| compound | symmetry | case | measured | functional | remark | highest Γ-point phonon frequency [cm⁻¹] |
|---|---|---|---|---|---|---|
| zinc germanium dinitride | R3m | +1.6% (0001) biaxial strain, out-of-plane dimension fixed | unstrained ZnGeN2 (Pna21): highest zone-centre phonon = 785.9 cm⁻¹ (single crystal, polarized micro-Raman) | DFT (PBE) | without LO-TO splitting | 704 |